Simulation summary

| Crystal | Symmetry | Method | Calculated energy band gap [eV] | experimental value |
|---|---|---|---|---|
| InZnPS | R3m, #160 | HSE06 hybrid DFT | 1.70 | - |
| PbSe₃ | P2₁/m, #11 | r2SCAN+rVV10 | 0.30 | - |
| In2GeSe4 | C2/m | optB86b-vdW | 0.00 | - |
| PbS | Cmcm | r2SCAN+rVV10 | 1.34 | PbS (Fm-3m): band gap 0.42 eV (300 K) |
| K₃AsO₄ | I4̄2m, #121 | HSE06 hybrid DFT | 5.12 | - |
| BP₄S₃Br₃ | P2₁/m, #11 | DD-r2SCANH with spin-orbit coupling | 4.37 | - |
| Cr₁₀SrO₁₅ | Cmce, #64 | r2SCAN meta-GGA | 0.00 | - |
| Ca₂SbF | Pmmn, #59 | r2SCAN meta-GGA | 1.26 | - |
| ZnHg₃Te₄ | I4̄2m, #121 | r2SCANh | 0.46 | - |
| Y5Ge6 | Cmmm | r2SCAN+rVV10 | 0.00 | - |
| Mn3TeO6 | R-3 | HSE06 hybrid DFT | 2.69 | optical gap 2.6 eV (from a plot for an indirect gap, at room temperature, by diffuse reflectance, on a powder) |
| Sn₂O₃ | R3̄, #148 | HSE06 hybrid DFT | 3.21 | - |